First-principles data

Calculations on RbAlGe2O6 (space group Cmcm) with r2SCAN+rVV10 yield a volume per atom of 14 Å3/atom.
Calculations on BeWSi (space group Cmcm) with DFT (r2SCAN) yield a volume per atom of 12 Å3/atom.
With DFT (r2SCAN), we obtain for CaFe4As2 (space group Cmmm) a volume per atom of 17 Å3/atom.
With DFT (r2SCAN), we obtain for SnLaLiP2 (space group P21/m) a volume per atom of 23 Å3/atom.
With DFT (r2SCAN), we obtain for Tl2TeBr6 (space group P4/mnc) a volume per atom of 34 Å3/atom. Measurements on it find a volume of 33.10 Å³/atom (diffraction).
Calculations on Cu4Mg4Sm3La13 (space group R3m) with DFT (r2SCAN) yield a volume per atom of 31 Å3/atom.
Calculations on cubic SnCsBr3 (space group Pm-3m) with HSEsol yield a volume per atom of 38 Å3/atom.
With DFT (r2SCAN), we obtain for Dy2RhHg (space group Fm-3m) a volume per atom of 22 Å3/atom.
With DFT (PBE), we obtain for UB9 (space group R-3m) a volume per atom of 8 Å3/atom.
Calculations on RbSbCl6 (space group C2/c) with DFT (PBE) yield a volume per atom of 36 Å3/atom.
With r2SCAN+rVV10, we obtain for NbNTe (space group P4/nmm) a volume per atom of 19 Å3/atom.
Calculations on MoSrN2 (space group P63/mmc) with DFT (PBE) yield a volume per atom of 12 Å3/atom.